Simulation summary

At the r²SCAN level, NiSi2Ti [Pmmm] (lattice fixed to that of TiPtSi2) shows an electronic DOS in a window of about ±0.2 eV centered on the Fermi energy of 0.519 states/eV per atom, an average Fermi velocity of 4.411 10⁵ m/s and a maximum site-projected spin moment of 0.000 μ_B.

According to PET-OMat-S (machine-learned potential), NbS8Ta [P422] has a polycrystalline shear modulus in the Voigt-Reuss-Hill approximation of 51.69 GPa, a Hill-averaged Young's modulus of 121.8 GPa, a C11 of 152.0 GPa, a C12 of 25.66 GPa, a C13 of 17.65 GPa and a C33 of 142.7 GPa.

At the r2SCAN+D4 level, C8H6N2O2Te4 [P-1] shows a theoretical band gap of 0.00 eV.

According to GGA-PBEsol, Cr7Se8 [C2/m] has a unit-cell parameter a of 11.44 Å, a unit-cell edge length b of 7.309 Å, a cell length c of 8.451 Å, a D_calc of 6.290 g/cc, a mean nearest-neighbour distance of 2.514 Å and an interaxial angle β in the conventional cell of 131.9 degrees. Experimentally, it has b = 7.374 Å (diffraction, on the paper's own axes) and a density of 5.91 g/cm³ (monoclinic, X-ray density, X-ray diffraction).

According to DD-RSH-CAM, C4H5NO4S [P-1] has a theoretical minimum direct energy gap of 6.895 eV.

At the r²SCAN level, Al2FeIr2MnTa2 [P-4m2] (remark: without LO-TO splitting) shows a highest phonon wavenumber at q = 0 (without LO–TO splitting) of 348 cm-1.

At the HSE level, InNaO2 [R-3m] (under uniaxial strain of -0.8% in the [1-100] direction) shows a strain averaged over the two transverse directions of 0.190 %.

According to HSE, CuCd2GaS4 [I-42m] has an electron effective mass of 0.18 m₀.

According to GGA-PBEsol, O2Pr2S [P-3m1] ((11-20) plane strained biaxially by +1.5%) has an electronic DOS in a window of about ±0.2 eV centered on the Fermi energy of 2.395 states/eV per atom, a spin polarization P close to the Fermi level of 100 %, a maximum site-projected spin moment of 1.857 μ_B, a total energy per atom referenced to zero strain of 1.603 meV/atom and a mean in-plane stress σ∥ (positive = tensile) of 2.460 GPa.

According to HSE, Cs2ZnClI3 [Immm] (on the lattice of Cs2CdClI3) has an electron effective mass of 0.48 m₀.

At the MEAM (force field) level, L10 CoPt [P4/mmm] (+2.25% shear strain between [100] and [001]) shows a total energy per atom referenced to zero strain of 2.476 meV/atom and a shear stress component of 2.612 GPa.

At the r²SCAN level, Sr2NiCu [P63/mmc] shows a unit-cell parameter a of 4.195 Å, a cell length c of 15.73 Å, a D_calc of 4.120 g/cc and a mean nearest-neighbour distance of 2.774 Å.

At the DD-PBE0 level, Al2MgO6Pb [R3] (lattice fixed to that of MgAl2GeO6) shows a theoretical band gap of 3.71 eV.

According to r²SCAN, Al2Co2CuIrMn2 [Fmm2] (remark: doubtful: it includes the strain energy of another functional's geometry) has an E_form of -0.47 eV/atom.

At the r²SCAN level, BaSr2CaSb2O [I4mm] shows an electron effective mass of 0.24 m₀.

According to vdW-DF2, BGaN2 [P-4m2] (under uniaxial strain of -1% in the [110] direction) (remark: doubtful: the result may have an error that comes from the set-up or the analysis) has an electron effective mass of 0.49 m₀.

According to GGA-PBEsol, Ti6TlInN2 [P4/mmm] (remark: doubtful: the average over energy may be far from the value at the Fermi level itself, and can even change the other way) has an electronic DOS in a window of about ±0.2 eV centered on the Fermi energy of 1.054 states/eV per atom.

According to r²SCAN, Fe5Ir [Amm2] (remark: doubtful: it includes the strain energy of another functional's geometry) has an E_form of 0.38 eV/atom.

According to B3PW91, As3Be4Cs [P4/mmm] (under uniaxial strain of +3% in the [001] direction) has a theoretical band gap of 1.50 eV.

According to HISS, YScNb3C4 [Cm] (+2.4% biaxial strain in the (001) plane) has a theoretical band gap of 0.00 eV.

According to GGA-PBEsol, AuO6Sc3 [P-1] has a unit-cell parameter a of 3.267 Å, a unit-cell edge length b of 5.272 Å, a cell length c of 6.751 Å, a D_calc of 6.256 g/cc and a mean nearest-neighbour distance of 2.027 Å.

At the PET-OMAD-S (machine-learned potential) level, GeSi3Ti4 [P2/m] (under uniaxial strain of +1.5% in the [100] direction) shows a total energy per atom referenced to zero strain of 0.256 meV/atom and a σ_uniaxial (tensile > 0) of 0.488 GPa.

According to PET-OMat-S (machine-learned potential), C3N6Y2 [C2/m] ((001) plane strained biaxially by +2.4%) has a total energy per atom referenced to zero strain of 6.880 meV/atom and a mean in-plane stress σ∥ (positive = tensile) of 3.456 GPa.

At the PET-OMat-S (machine-learned potential) level, CuMo2Nb3 [P4/mmm] shows a polycrystalline shear modulus in the Voigt-Reuss-Hill approximation of 57.77 GPa, a Hill-averaged Young's modulus of 157.3 GPa, a C11 of 297.3 GPa, a C12 of 147.9 GPa, a C13 of 134.6 GPa and a C33 of 274.6 GPa.